{"compound": "Li2FeNi3O8", "space_group": "R-3m", "method": "DFT (PBEsol)", "remark": "doubtful", "a-axis length [Å]": 5.664, "cell parameter along the c axis [Å]": 13.78, "mass density [g/cm^3]": 4.863, "nearest-neighbor distance averaged over all atoms [Å]": 1.893, "shortest bond length from Li to its first coordination sphere [Å]": 1.926, "longest Li bond length in the first coordination shell [Å]": 1.931}
{"compound": "ordered Hg0.5Zn0.5S0.5Se0.5", "space_group": "R3m", "system": "(0001) plane strained biaxially by +3%", "method": "optB88-vdW+U", "calculated Eg^dir [eV]": 0.214}
{"compound": "ordered W0.5Mo0.5N", "space_group": "P-6m2", "method": "WC", "DOS near EF (about ±0.2 eV) [states/eV per atom]": 0.548, "average electron speed at the Fermi level [10⁵ m/s]": 6.135}
{"compound": "ordered Cd0.5Hg0.5S0.5Se0.5", "space_group": "P3m1", "method": "DFT (PBEsol)", "remark": "without LO-TO splitting", "maximum zone-center phonon frequency (no LO-TO splitting) [cm⁻¹]": 256}
{"compound": "ordered Sn0.5Si0.5O2", "space_group": "Cmmm", "system": "(100) plane strained biaxially by -1.5%", "method": "MACE-MPA-0 (machine-learned potential)", "remark": "without LO-TO splitting", "maximum zone-center phonon frequency (no LO-TO splitting) [cm⁻¹]": 854}
{"compound": "lanthanum aluminate", "space_group": "Imma", "method": "HSE06@PBE", "calculated Eg^dir [eV]": 5.656, "lab value": "LaAlO3 (R-3c): band gap 5.6 eV (single crystal, optical measurement)"}
{"compound": "Ca2CuFeO4", "space_group": "P4/mmm", "method": "DFT (PBE)", "net magnetization [Bohr magnetons per atom]": 0.4}
{"compound": "Ti3ReS5Se3", "space_group": "P3m1", "method": "optB88-vdW", "atomic volume [Å³/atom]": 20}
{"compound": "AgCuAs2S2", "space_group": "Pmn21", "system": "-0.5% strain applied along the [100] axis", "method": "PBE+D3", "atomic volume [Å³/atom]": 21}
{"compound": "SnSi5Ge6", "space_group": "C2", "method": "SevenNet-l3i5 (machine-learned potential)", "lowest zone-center optical phonon frequency (negative if imaginary) [cm⁻¹]": 80.14}
{"compound": "Na4GeO3", "space_group": "Cc", "method": "DFT (PBEsol)", "electron effective mass m* [mₑ]": 1.67}
{"compound": "Cs2IrCl3I3", "space_group": "R3m", "method": "DFT (PBE)", "atomic volume [Å³/atom]": 39}